- Y₃Pd₂Al₉ (Immm, #71): DFT (r2SCAN) unscreened plasma energy of free electrons 3.00 eV, least unscreened plasma energy over polarisations 2.49 eV, lowest plasmon 14.84 eV, sunlight absorbed by an opaque piece 41 %, daylight through a 10 nm film 18 %, width of hyperbolic range 0.00 eV
- GdGa₂ (P6/mmm, #191): DFT (r2SCAN) formation energy -0.7 eV per atom; vs experiment: formation enthalpy = -218.4 kJ/mol (high-temperature direct synthesis calorimetry)
- RbKPuCl₆ (P-31c, #163): r²SCAN+rVV10 nearest neighbours (Pu–Cl) 2.60 Å, nearest neighbours (K–Cl) 3.11 Å, nearest neighbours (Rb–Cl) 3.24 Å
- CaCuIn₂ (Cmcm, #63): DFT (r2SCAN) elastic constant (C11) 107 GPa, elastic constant (C12) 36.7 GPa, elastic constant (C13) 47.2 GPa, elastic constant (C22) 92.3 GPa, elastic constant (C23) 23.7 GPa, elastic constant (C33) 109 GPa